SrSeO$_4$ [I4$_1$/a], -2.25% biaxial strain in (001), no Poisson relaxation by HSE06+BSE → E$_b$^exc of the direct-exciton ground state 1.688 eV, RI at 589 nm (incl. excitons) 1.823
NiCu$_2$Zn [P4/mmm] by r2SCAN → cell volume per atom 11.5 Å^3/atom; vs experiment: volume = 12.01 Å³/atom (diffraction)
PtAl$_7$ [C2/m] by AM05 → cell volume per atom 15.4 Å^3/atom
TaGe2 [P6222] by r²SCAN+SOC → mean density of states in a window of roughly ±0.2 eV centred on E$_F$ 0.345 states/eV per atom
Zn$_2$Ge [Fm-3m], same cell size and shape as Zn$_2$Si by PBEsol → min. optical phonon freq. at Γ (imag. as negative) 146.5 1/cm
Be2SnSiP4 [I-4], +2% biaxial strain in the (001) plane by PBEsol → min. optical phonon freq. at Γ (imag. as negative) 129.7 1/cm
ZrTaNb$_4$N$_6$ [P-6m2] by GAM → cell volume per atom 11.0 Å^3/atom
TaW$_3$Ag$_2$ [Cmmm] by r²SCAN+rVV10 → mean density of states in a window of roughly ±0.2 eV centred on E$_F$ 0.591 states/eV per atom
Zn2SnGe2O8 [C2/m] by MACE-MPA-0+D3(BJ) (machine-learned potential) → Debye characteristic temperature from elastic data 374.0 K
ZrWV2 [Fm-3m] by MACE-MPA-0 (machine-learned potential) → cell volume per atom 16.2 Å^3/atom
Hf$_2$GeSiO$_8$ [C2/m] by SevenNet-0+D3(BJ) (machine-learned potential) → cell volume per atom 10.6 Å^3/atom
ordered Ga$_{0.5}$Al$_{0.5}$As [P3m1], +1.5% biaxial strain in (0001), no Poisson relaxation by SCAN → E$_{strained}$ − E$_{unstrained}$ 5.837 meV atom⁻¹, mean in-plane stress σ$_∥$ (positive = tensile) 2.690 GPa